Simulation summary

LDA predicts that ScAlCO in P6_3mc, #186 has a calculated Eg^dir of 2.296 eV. LC-ωPBE predicts that antifluorite dimagnesium silicide ((001)-plane biaxial strain: +2%, cell clamped out of plane) has a calculated Eg^dir of 6.561 eV. Experiment gives unstrained Mg2Si (Fm-3m) a smallest direct gap of 2.17 eV. HSE06 predicts that GeO in P63mc has a calculated Eg^dir of 2.921 eV. HISS predicts that CdZn4Se4Te in Cm, #8 has a calculated Eg^dir of 2.315 eV. r²SCAN+D3(BJ)-ATM gives rock-salt strontia in Fm-3m, #225 a calculated Eg^dir of 3.870 eV. Experiment gives it a smallest direct gap of 5.79 eV (NaCl type, single crystal, 2 K, direct gap at X point). LDA predicts that ordered Sc0.75Al0.25N in R-3m, #166 (remark: doubtful: the gap is so narrow that the bands may be crossed or inverted) has a calculated Eg^dir of 1.384 eV. HSE06 gives NaLiSn2Br6 in R3, #146 a calculated Eg^dir of 3.695 eV. mBJ predicts that AlSeCl7 in P1, #1 (under an applied pressure of 8 GPa) has a calculated Eg^dir of 3.525 eV. r²SCAN0 predicts that Mg2CdZn3Se6 in P3m1, #156 (with the lattice vectors of Mg2CdZn3S6) has a calculated Eg^dir of 3.828 eV. HSE06 gives Ca4Ta2O9 in P6_3/m, #176 a calculated Eg^dir of 6.256 eV. r2SCAN predicts that SrLaAsS in R3m (+5.4% shear strain between [11-20] and [0001]) has a calculated Eg^dir of 1.300 eV. HISS gives CaSnS3 in Pnma, #62 a calculated Eg^dir of 1.799 eV. Experiment gives CaSnS3 (orthorhombic, Pnma) a band gap of 1.72 eV (film). HISS gives germanium(II) bromide in P2_12_12_1, #19 a calculated Eg^dir of 2.798 eV. HSE03+SOC predicts that Sc2GeMoO8 in I-4, #82 has a calculated Eg^dir of 3.760 eV. GFN1-xTB (tight binding) gives 2H-carborundum (uniaxial ε_[1-100] = +2.4%, ε⊥ = 0) a calculated Eg^dir of 4.174 eV. In the lab, unstrained SiC (3C, F-43m) shows a smallest direct gap of 5.8 eV (X5v-X1c critical point transition, assigned with band calculation, reflectivity). PBEsol predicts that RbK2LuBr6 in R3, #146 (remark: doubtful: two programs disagree under PBEsol) has a calculated Eg^dir of 4.537 eV. PBEsol predicts that Li4CuNBrCl in Imm2 (-1% biaxial strain in the (010) plane) has a calculated Eg^dir of 1.012 eV. r2SCAN predicts that iridium dinitride in P2_1/c, #14 (biaxial ε∥ = -1.2%, (010) plane) has a calculated Eg^dir of 1.198 eV. HISS+SOC predicts that CsK2AsO4 in I-42m, #121 (under an applied pressure of 10 GPa) has a calculated Eg^dir of 7.043 eV. r²SCANh predicts that Cs2K2Mg4Bi3Sb in I4mm, #107 has a calculated Eg^dir of 1.411 eV. HSE06+D3(BJ) gives β-As2Te3 in R-3m a calculated Eg^dir of 0.254 eV. In experiments on As2Te3 (C2/m), the band gap is 1.0 eV (298 K). evGW0@r²SCAN predicts that CuIn2PSe2 in I-4m2, #119 (under an applied pressure of 8 GPa) has a calculated Eg^dir of 0.560 eV. evGW0@r²SCAN predicts that δ-gallium(II) selenide in P6_3mc, #186 (under uniaxial strain of -2% in the [11-20] direction) has a calculated Eg^dir of 2.418 eV. Measurements on GaSe (P63mc) find a band gap of 2.3 eV (film, 3 layers, 77 K, scanning tunnelling spectroscopy). LC-ωPBE gives zirconium trisulphide in P2_1/m, #11 a calculated Eg^dir of 6.950 eV. In the lab, ZrS3 (P21/m) shows a smallest direct gap of 2.57 eV (ZrSe3 type, single crystal, E perpendicular to b, optical absorption). PBEsol predicts that MgZn2S2Te in P3m1, #156 (with the lattice vectors of CdZn2S2Te) has a calculated Eg^dir of 0.412 eV. HSE06 predicts that Ca2Zn3SSe4 in R3m, #160 has a calculated Eg^dir of 2.467 eV. DD-r²SCANH predicts that ScMg3AlO6 in R3m, #160 has a calculated Eg^dir of 7.170 eV. PBEsol gives Zn8S6SeTe in R3m, #160 (remark: doubtful: the gap is so narrow that the bands may be crossed or inverted) a calculated Eg^dir of 0.122 eV. M06-2X gives Al4P2AsSb in Amm2, #38 ((001)-plane biaxial strain: +1.5%, cell clamped out of plane) a calculated Eg^dir of 3.479 eV. DSH gives calcium dioxide in Immm, #71 (biaxial ε∥ = -1.5%, (100) plane) a calculated Eg^dir of 6.979 eV. HSE06 gives strontium zincate in Cmcm, #63 (with the lattice vectors of BaZnO2) a calculated Eg^dir of 3.144 eV. Measurements on SrZnO2 (Pnma) find a band gap of 3.95 eV (nanostructure, optical absorption edge). rVV10 gives Bi3SbS4Br4 in P1 (+2.4% biaxial strain in the (100) plane, other dimensions held) a calculated Eg^dir of 1.528 eV.